DFT results

We ran MS0 on KZnSH in #166 and found that its E_f is -0.74 eV per atom.
When Ta3In in #123 (ε_biax = +2.4% in the (100) plane) is calculated with PET-MAD-S 1.6 (machine-learned potential), the average volume per atom is 19.0 Å3/atom.
When mercuric telluride in #136 (ε_biax = +1% in the (001) plane) is calculated with Stillinger-Weber (force field), the E(ε) − E(0) is 1.075 meV/atom and the direction-averaged in-plane stress σip (positive for tension) is 0.474 GPa.
When AgAuSrSnCl6 in #146 is calculated with r²SCAN (remark: doubtful), the hole eff. mass (directional harmonic avg.) is 2.608 m₀.
We ran MS-PBEl on barium monosilicide in #62 and found that its computed band-gap energy is 0.00 eV.
We ran SevenNet-l3i5 (machine-learned potential) on Mo2TiSi3 in #38 and found that its lowest optical-branch frequency at the BZ center (negative for an imaginary mode) is -82.50 cm⁻¹.
When MnHfCl6 in #148 is calculated with HISS, the CBM effective mass is 1.07 m₀.
We ran HSE on NaFeO3 in #167 (remark: not the ground state) and found that its E_f is -0.97 eV per atom.
When Co4Si in #87 (-1.5% [001] uniaxial strain) is calculated with HSE, the computed band-gap energy is 0.00 eV.
We ran DFT-LDA on molybdenum diarsenide in #36 (remark: doubtful: it includes the strain energy of another functional's geometry) and found that its energy relative to the C2/m phase is 42.48 meV/atom.
We ran r²SCAN on Al2Ga2SnSb2Te in #5 and found that its D_calc is 4.777 g/cm³, its mean nearest-neighbor separation is 2.648 Å, its lattice parameter a is 13.84 Å, its lattice constant b is 6.181 Å, its unit-cell parameter c is 6.183 Å and its interaxial angle β in the conventional cell is 116.1 degrees.
We ran B1WC on NaLuO2 in #194 (+2% axial strain along [1-100] at fixed cross-section) and found that its computed band-gap energy is 4.85 eV.
When germanium diarsenide in #205 is calculated with MACE-MPA-0 (machine-learned potential) (remark: without LO-TO splitting), the ω_max(Γ) is 216 cm⁻¹.
When In7P2As2Sb3 in #160 (-2.4% [0001] uniaxial strain) is calculated with HSE, the computed band-gap energy is 0.00 eV.
When L12 trinickel aluminide ((110) plane strained biaxially by +3.6%, remaining dimensions unchanged) is calculated with HISS, the density of electronic states g(E) within roughly 0.2 eV on either side of the Fermi level is 0.256 states/eV per atom, the spin polarization near the Fermi level is 17.28 %, the largest atomic spin magnetic moment is 0.595 Bohr magnetons, the E(ε) − E(0) is 35.27 meV/atom and the direction-averaged in-plane stress σip (positive for tension) is 12.56 GPa. Measurements on unstrained Ni3Al (cubic Cu3Au type (L1_2), Pm-3m) find an ordered moment of 0.075 μB (for Ni, magnetisation).
When Y2C in P63/mmc is calculated with AM05 (remark: doubtful: it includes the strain energy of another functional's geometry), the energy relative to the R-3m phase is 41.01 meV/atom.
We ran HSE on KCd2InSe4 in I-42m (remark: doubtful: it relaxed to a cell whose proportions differ from the given one's by over 8%) and found that its computed band-gap energy is 1.66 eV.
We ran HSE on CsRb2KH4 in P4/mmm (-3% biaxial strain in the (001) plane) and found that its lowest optical-branch frequency at the BZ center (negative for an imaginary mode) is 43.29 cm⁻¹.
We ran DFT-LDA on ZrTiIr in #74 and found that its density of electronic states g(E) within roughly 0.2 eV on either side of the Fermi level is 0.826 states/eV per atom.
We ran GGA-PBEsol on InGaF6 in #148 and found that its static εr is 6.4.
When lead diselenide in #140 (under an applied pressure of 1 GPa) is calculated with GGA-PBEsol (remark: without LO-TO splitting), the ω_max(Γ) is 262 cm⁻¹.
We ran PET-OMAD-S (machine-learned potential) on CsLiSnS2 in #12 and found that its average volume per atom is 27.7 Å3/atom.
We ran GGA-PBEsol on YPdLi4 in #216 (remark: without LO-TO splitting) and found that its ω_max(Γ) is 584 cm⁻¹.
When IrAgCu2 in P2/m is calculated with HSE (remark: doubtful: it includes the strain energy of another functional's geometry), the E_f is 0.25 eV per atom.
We ran GGA-PBEsol on ZrGa2 in P6/mmm (+3% shear strain between [0001] and [11-20]) and found that its density of electronic states g(E) within roughly 0.2 eV on either side of the Fermi level is 0.189 states/eV per atom, its E(ε) − E(0) is 4.317 meV/atom and its tangential stress is 2.664 GPa.
We ran LC-ωPBE on Al2GaP3 in #146 and found that its computed band-gap energy is 6.87 eV.
We ran rVV10 on Sr2CdI6 in #162 (under an applied pressure of 1.5 GPa) (remark: without LO-TO splitting) and found that its ω_max(Γ) is 149 cm⁻¹.
We ran HISS on Pt7Mg in Fm-3m and found that its computed band-gap energy is 0.00 eV.
When ScIn2N3 in #156 (ε_biax = -2% in the (0001) plane) is calculated with r²SCAN, the E(ε) − E(0) is 11.58 meV/atom and the direction-averaged in-plane stress σip (positive for tension) is -5.971 GPa.
When Pt4S2SeOTe4 in #8 is calculated with r2SCAN+rVV10, the E_f is -0.36 eV per atom.
When Ga2Al2AsSb3 in #160 is calculated with GGA-PBEsol, the average volume per atom is 27.4 Å3/atom.
We ran GFN1-xTB (tight binding) on WHfMo2S8 in P-6m2 (remark: doubtful: it relaxed to a cell whose proportions differ from the given one's by over 8%) and found that its average volume per atom is 18.4 Å3/atom.